First-principles data

## Al1 Cd2 Mn1 in Fm-3m, no. 225
DFT-PBEsol results
remark: doubtful
average distance from each atom to its closest neighbor: 2.824 Å
unit cell dimension a: 6.521 Å
Cd-site bond length averaged over the 8 nearest neighbours: 2.824 Å

## MgScGaO4 in R3m
DFT (LDA) results
hole conductivity effective mass (directional harmonic mean): 1.400 m_e

## Hf1 Mo1 N2 in P-6m2, no. 187, +2.4% isotropic strain within the (11-20) plane
DFT-PBE results
(11-20) out-of-plane strain: -1.470 %

## C1 Ge3 Si2 Sn2 in Amm2, no. 38, uniaxial [010] strain of +1%
DFT (LDA) results
N(E) within ~0.2 eV of EF: 0.119 states/eV per atom

## β-SnS in Cmcm, -1% biaxial strain in the (100) plane
DFT-PBEsol results
longest Sn bond length in the first coordination shell: 2.861 Å

## Hf1 Mo1 S4 in Cmmm, no. 65
LAK results
N(E) within ~0.2 eV of EF: 0.800 states/eV per atom

## macedonite (PbTiO3), biaxially strained by +2.4% in the (001) plane, cell otherwise fixed
DFT-PBEsol results
strain energy: 13.87 meV per atom
mean in-plane stress (negative in compression): 7.313 GPa

## ordered Ge0.375Si0.625 in Cm, no. 8, uniaxial [100] strain of -1.5%
GFN1-xTB (tight binding) results
remark: without LO-TO splitting
highest phonon wavenumber at q = 0 (without LO–TO splitting): 444 cm^-1

## trirutile-type NiTa2O6
DFT-PBE results
mass per unit volume: 8.220 g/cc
average distance from each atom to its closest neighbor: 2.002 Å
unit cell dimension a: 4.784 Å
lattice constant c: 9.119 Å
Ni-site bond length averaged over the 6 nearest neighbours: 2.097 Å
experiment: a = 4.722, c = 9.15 Å (trirutile)

## ordered Sn0.25Si0.75O2 in P3m1, no. 156
revPBE results
remark: doubtful: it includes the strain energy of another functional's geometry
heat of formation: -2.20 eV/atom

## Na2TaNbO6 in R3, at 4 GPa
WC results
average electron effective mass: 0.58 m_e

## Hf1 O3 Pb1 in Pm-3m, no. 221, lattice parameters set to PbTiO3 values
DFT-PBE results
calculated band gap Eg: 2.45 eV
experiment: unstrained Hf1 O3 Pb1 (perovskite, Pbam): band gap 3.4 eV (optical measurement)

## half-Heusler LiAuSb, +3% axial strain along [110] at fixed cross-section
PET-MAD-S 1.6 (machine-learned potential) results
strain energy: 4.316 meV per atom
uniaxial normal stress (compression negative): 2.088 GPa

## Co3 Pd2 in I4/mmm, no. 139, (100)-layered antiferromagnetic order
DFT (LDA) results
magnetization M: 0.00 μB/atom

## Hf1 O8 Si1 Sn2 in Cmm2, no. 35
DFT-PBEsol results
average electron effective mass: 0.31 m_e

## C1 Mo1 Si1 in I4mm, no. 107
LAK results
N(E) within ~0.2 eV of EF: 0.363 states/eV per atom
mean Fermi velocity ⟨vF⟩: 4.992 10⁵ m/s

## Al1 In1 Mg1 O4 in Imma, no. 74, -1.5% isotropic strain within the (001) plane
MACE-MPA-0 (machine-learned potential) results
strain energy: 3.521 meV per atom
mean in-plane stress (negative in compression): -3.313 GPa

## Sc6In2CN in Fm-3m
DFT (r2SCAN) results
heat of formation: -1.08 eV/atom

## K2 Se6 W1 Zr1 in P4/mmm, no. 123
PET-MAD-S 1.6 (machine-learned potential) results
Hill-averaged shear modulus GH: 30.42 GPa
Young's modulus (Voigt–Reuss–Hill average): 78.33 GPa
elastic tensor component C11: 127.7 GPa
elastic tensor component C12: 27.47 GPa
elastic tensor component C13: 27.52 GPa
elastic tensor component C33: 132.3 GPa

## cubic SrTiO3
DFT-PBE results
frequency of the lowest Γ-point optical mode (negative values denote imaginary frequencies): -134.8 cm^-1
orientationally averaged electronic relative permittivity εr,∞: 6.355
mean long-wavelength refractive index: 2.521
double refraction (ne − no): 0.000
experiment: electronic permittivity 6.1 (from refractive index squared), refractive index 2.409 (cubic, at 589 nm, synthetic); SrTiO3 (phase not stated): size of the birefringence 0.001 (single crystal, 99% 18O-substituted, ferroelectric, approximate low-temperature maximum, zero field, rotating analyzer)

## Ge1 Sb2 Se4, 2D slab, +0.75% in-plane biaxial strain
rev-vdW-DF2 results
average distance from each atom to its closest neighbor: 2.791 Å
thickness between the outermost atoms: 10.45 Å
minimum distance from Sb to its nearest neighbors: 2.802 Å
longest Sb bond length in the first coordination shell: 3.004 Å

## ordered SrHf0.5Ti0.5O3 in Amm2, no. 38, -4.5% axial strain along [010] at fixed cross-section
DFT-PBEsol results
remark: doubtful
hole conductivity effective mass (directional harmonic mean): 1.380 m_e
strain energy: 25.97 meV per atom

## Fe2 Ni1 in P-3m1, no. 164, -1.2% isotropic strain within the (0001) plane
DFT (LDA) results
N(E) within ~0.2 eV of EF: 1.242 states/eV per atom
mean Fermi velocity ⟨vF⟩: 2.651 10⁵ m/s
spin polarization near the Fermi level: -74.31 %
maximum local spin moment: 2.640 μ_B

## WMo3Se2Te6 in Imm2
r2SCAN+rVV10 results
remark: doubtful
hole conductivity effective mass (directional harmonic mean): 0.720 m_e